Calculated properties

CaCO<sub>3</sub> (#63) by r2SCAN meta-GGA -> V/N 13 A^3/atom; vs lab value: CaCO3 (R-3c): volume = 12.22 Å³/atom (diffraction)
Ni4Al3Si5 (R3m), (10-14) surface, no spin by r2SCAN meta-GGA -> E<sub>surf</sub> 1.6 J/m^2
Rb3NbTeS3 (P1) by r2SCAN+rVV10 -> B<sub>0</sub> 18 GPa
O-form P<sub>2</sub>O<sub>5</sub>, (100) surface plane by r2SCAN meta-GGA -> E<sub>surf</sub> 0.9 J/m^2
TlBa<sub>6</sub>In<sub>2</sub>Ta<sub>3</sub>O<sub>18</sub> (#87) by r2SCAN meta-GGA -> ρ 7.96 g cm⁻³, cohesive energy 5.99 eV per atom
PdAlGe<sub>2</sub>Ir<sub>2</sub>Te<sub>3</sub> (#14) by r2SCAN+rVV10 -> V/N 20 A^3/atom
Sr<sub>4</sub>O<sub>3</sub>(O<sub>2</sub>) (#123), (111) surface plane by r2SCAN meta-GGA -> E<sub>surf</sub> 0.6 J/m^2
NaSrP (#189) by r2SCAN meta-GGA -> B<sub>0</sub> 41 GPa